First-principles data

* TaAl2B6 (#166): SCAN (remark: doubtful: it includes the strain energy of another functional's geometry) enthalpy of formation -0.2 eV per atom
* rock-salt lanthanum monosulphide (#225), biaxially strained by -1.6% in the (001) plane: DFT-PBEsol (remark: without LO-TO splitting) top zone-centre optical mode 291 cm-1
* VWN2 (#44): DFT-r2SCAN N(E) within ~0.2 eV of EF 0.506 states/eV per atom, average band velocity magnitude at EF 3.950 10⁵ m/s, Hill shear modulus 247.3 GPa, Hill Young's modulus EH 609.5 GPa, Poisson's ratio νH in the Hill approximation 0.232, polycrystalline longitudinal elastic wave velocity vl 7.802 km/s
* B2PSb (#160), +3% uniaxial strain parallel to [0001]: DFT-PBEsol Debye temperature from elastic constants 620.2 K
* CaPd2As2 (#139): DFT (LDA) volume per atom 18 Å^3/atom
* CsCl-type nickel monoaluminide: DFT (LDA) volume per atom 11 Å^3/atom [observed: volume 11.96 Å³/atom (diffraction)]
* Na3As-type trilithium phosphide, biaxially strained by +2% in the (11-20) plane: GW (G0W0 from PBE) theoretical smallest valence-to-conduction band gap at the same k-point 2.886 eV
* B1 common salt: DFT-PBE Poisson's ratio νH in the Hill approximation 0.250, polycrystalline longitudinal elastic wave velocity vl 4.511 km/s, shear sound speed (polycrystalline) 2.605 km/s, Debye temperature from elastic constants 301.9 K [observed: Poisson's ratio 0.24 (halite), longitudinal speed of sound 4780 m/s, transverse speed of sound 2630 m/s (halite), Debye temperature 308 K (calorimetric, from low-temperature specific heat)]
* GaAlN2 (R3m), -0.8% biaxial strain in the (0001) plane: DFT-PBEsol bulk modulus B0 206 GPa
* TaWMo2 (#216): DFT-r2SCAN volume per atom 16 Å^3/atom
* Ni3Si (trinickel silicide) (#221): DFT-r2SCAN (remark: doubtful) N(E) within ~0.2 eV of EF 0.464 states/eV per atom
* CaF2 (calcium difluoride) (#225), biaxially strained by +3% in the (001) plane: PBE0@PBE theoretical smallest valence-to-conduction band gap at the same k-point 10.08 eV [observed: unstrained CaF2 (Fm-3m): smallest direct gap 12.1 eV (far-UV reflectance)]
* WMoC (#109): DFT-r2SCAN bulk modulus B0 314 GPa
* VZr2CN2 (I4mm): MACE-MPA-0 (machine-learned potential) volume per atom 12 Å^3/atom
* Hg4Se3S (#215): DFT-PBEsol bulk modulus B0 53 GPa
* Al3P2Sb (#119), biaxially strained by +1.6% in the (001) plane: DFT-PBEsol theoretical smallest valence-to-conduction band gap at the same k-point 1.062 eV
* gamma-CuBr (F-43m), at 1 GPa: DFT-PBEsol volume per atom 21 Å^3/atom [observed: CuBr (F-43m) at ambient pressure: volume 23.03 Å³/atom (diffraction)]
* SiGe7 (#215): DFT-PBE polycrystalline longitudinal elastic wave velocity vl 5.112 km/s, shear sound speed (polycrystalline) 3.118 km/s, Debye temperature from elastic constants 357.3 K
* CuAg3Br4 (#221): r2SCAN+rVV10 (remark: doubtful: it includes the strain energy of another functional's geometry) enthalpy of formation -0.5 eV per atom
* VNbC (#156), in the unit cell of TaNbC: DFT-PBEsol (remark: doubtful) average band velocity magnitude at EF 2.042 10⁵ m/s, in-plane Drude plasma frequency 2.269 eV, Drude plasma frequency for light polarized along c 2.403 eV, out-of-plane (c-axis) ρλ product 23.73 10⁻¹⁶ Ω m²
* MoZr2C2N (#156): DFT-PBEsol basal-plane resistivity scaling figure of merit (ρ0λ) 14.26 10⁻¹⁶ Ω m², out-of-plane (c-axis) ρλ product 24.39 10⁻¹⁶ Ω m², Poisson's ratio νH in the Hill approximation 0.241, polycrystalline longitudinal elastic wave velocity vl 8.102 km/s, shear sound speed (polycrystalline) 4.731 km/s, Debye temperature from elastic constants 690.3 K
* ZrSiC2 (#156), +2.4% uniaxial strain parallel to [11-20]: DFT-r2SCAN a 3.389 Å, lattice constant c 5.352 Å, density 4.410 g/cm3, mean NN distance 1.949 Å, shortest bond length from Si to its first coordination sphere 1.848 Å, first-shell Si bond distance (max.) 2.048 Å
* beta-AgI (P63mc), at 2 GPa: PBE0 theoretical VBM–CBM gap 2.7 eV [observed: AgI (wurtzite, P63mc) at ambient pressure: band gap 2.8 eV (300 K)]
* YGaN2 (#115): DFT-HSE06 theoretical smallest valence-to-conduction band gap at the same k-point 2.781 eV
* calcite-type cadmium(II) carbonate: DFT (LDA) volume per atom 11 Å^3/atom [observed: volume 11.39 Å³/atom (diffraction)]
* BAl2As3 (P3m1): DFT-PBEsol Hill shear modulus 46.91 GPa, Hill Young's modulus EH 118.2 GPa, elastic constant C11 142.1 GPa, elastic constant C12 45.75 GPa, elastic constant C13 44.39 GPa
* bromellite (beryllium monoxide): PET-OMAD-S (machine-learned potential) Hill shear modulus 143.1 GPa, Hill Young's modulus EH 349.6 GPa, elastic constant C11 413.7 GPa, elastic constant C12 125.4 GPa, elastic constant C13 82.49 GPa, elastic constant C33 476.7 GPa [observed: shear modulus 168 GPa (isotropic average of measured elastic constants), Young's modulus 350 GPa (ceramic, 99.5% pure), C11 460.6 GPa (wurtzite, single crystal, 298 K, adiabatic), C12 126.5 GPa (wurtzite, 298 K, ultrasonic), C13 88.5 GPa (hexagonal), C33 494 GPa (bromellite)]
* Ti2RhCu (#99): DFT-r2SCAN average band velocity magnitude at EF 2.761 10⁵ m/s, direction-averaged ωp 3.678 eV, in-plane Drude plasma frequency 3.772 eV, Drude plasma frequency for light polarized along c 3.482 eV, ρ0λ averaged over transport directions 12.10 10⁻¹⁶ Ω m², basal-plane resistivity scaling figure of merit (ρ0λ) 11.53 10⁻¹⁶ Ω m²
* Ba2CdWO6 (Fm-3m), on the lattice of Ba2MgWO6: GLLB-SC theoretical smallest valence-to-conduction band gap at the same k-point 5.107 eV
* CaF2-type cobalt disilicide: DFT-r2SCAN lowest Γ-point phonon frequency excluding acoustic modes (imaginary reported as negative) 339.3 cm-1, electron-phonon coupling constant λ 0.386, electron mean free path λ (300 K) 11.10 nm
* RbNa2 (P-3m1): DFT-PBEsol bulk modulus B0 5 GPa
* cubic Laves phase LuAl2 (Fd-3m): DFT-r2SCAN N(E) within ~0.2 eV of EF 0.533 states/eV per atom, direction-averaged ωp 4.309 eV, ρ0λ averaged over transport directions 14.32 10⁻¹⁶ Ω m²